Computed values

RPBE gives cubic perovskite PbSnO3 (space group Pm-3m) (remark: doubtful: it includes the strain energy of another functional's geometry) a formation energy from the elements of -1.16 eV atom⁻¹. MACE-MPA-0+D3(BJ) (machine-learned potential) gives In2GaScP4 (space group P3m1) a formation energy from the elements of -0.38 eV atom⁻¹. When Si0.5Ge0.5 (diamond-type random alloy, Fd-3m) is measured, the highest zone-centre phonon is 490 cm⁻¹ (film, 300 K, Raman scattering). DFT (PBEsol) gives SiGe (space group Pmma) (+2.4% biaxial strain in the (100) plane, other dimensions held) (remark: without LO-TO splitting) a highest-frequency Γ mode without LO–TO splitting of 458 cm-1. PBE+SOC predicts that hexagonal WN (space group P-6m2, #187) (under biaxial strain of +0.8% in the (0001) plane) has a density of electronic states g(E) within roughly 0.2 eV on either side of the Fermi level of 0.532 states/eV per atom and an average band velocity magnitude at EF of 6.473 10⁵ m/s. DFT (PBEsol) predicts that Ti2SrBaO6 (space group Cm, #8) (under biaxial strain of -2% in the (001) plane) has an εzz (z normal to the (001) plane) of 2.810 %. DFT (PBE) predicts that an isolated sheet of SnTiZrSe6 (+1.2% in-plane biaxial strain) has a valence band maximum below the vacuum level of 5.80 eV. DFT (PBEsol) predicts that GeSi3 (space group P-4m2) has a lowest optical-branch frequency at the BZ center (negative for an imaginary mode) of 115.6 cm-1. When GaP (P63mc) is measured, the band gap is 2.19 eV (nanostructure, film, 10 K, photoluminescence excitation). WC gives hexagonal GaP a calculated minimum vertical band gap of 1.358 eV. GFN1-xTB (tight binding) predicts that zincblende SnGe (at 6 GPa) has a volume per atom of 26.2 Å³ per atom. DFT-LDA gives B2NP (space group P-6m2, #187) a lowest optical-branch frequency at the BZ center (negative for an imaginary mode) of -323.6 cm-1. r2SCAN+SOC gives an isolated sheet of TiS2 (cell parameters taken from TiSe2) a valence band maximum below the vacuum level of 6.45 eV. DFT (PBEsol) predicts that a sheet of TiSn3S8 has a valence band maximum below the vacuum level of 6.40 eV. DFT (PBEsol) predicts that Zn2SSe (space group P3m1, #156) (remark: without LO-TO splitting) has a highest-frequency Γ mode without LO–TO splitting of 330 cm-1. PBE+U predicts that AlEu2Si6 (space group C2/m, #12) has a net magnetization of 0.00 μ_B/atom. MACE-MPA-0 (machine-learned potential) predicts that TiNbO4 (space group R-3m) has a stiffness matrix element C44 of 138.5 GPa, a Poisson's ratio from the Hill-averaged bulk and shear moduli of 0.380, a polycrystalline longitudinal elastic wave velocity vl of 7.551 km/s, an isotropic aggregate VS of 3.318 km/s and a Debye temperature derived from elastic moduli of 514.4 K. r2SCAN meta-GGA gives NbSiC2 (space group P3m1, #156) a formation energy from the elements of -0.03 eV atom⁻¹. DFT (PBE) gives Nb2AsP (space group Pc, #7) (under biaxial strain of -2.25% in the (001) plane) a volume per atom of 16.5 Å³ per atom. PET-OMat-S (machine-learned potential) predicts that PtCo2TiSi4 (space group Pm, #6) (ε_[100] = -3%, uniaxial) has a volume per atom of 13.6 Å³ per atom. DFT (PBEsol) predicts that yuanjiangite (SnAu) has a lowest optical-branch frequency at the BZ center (negative for an imaginary mode) of 53.61 cm-1. DFT (PBE) predicts that Al2SbAs (space group P-4m2, #115) has a bulk modulus B0 of 57 GPa. PBE+D3(BJ) gives Ga8Se7S (space group Cm) (+1.5% shear strain between [100] and [010]) a strain energy Es of 0.585 meV per atom and a τ_shear of 0.527 GPa. DFT-LDA gives MgSiAs2 (space group Pna2_1, #33) a formation energy from the elements of -0.30 eV atom⁻¹. HSE06@PBE predicts that ZnCd2STe2 (space group Imm2, #44) (under biaxial strain of -1% in the (001) plane) has a calculated band gap of 1.47 eV. DFT (PBE) predicts that Ru4GeSi (space group P-6m2, #187) has a net magnetization of 0.28 μ_B/atom.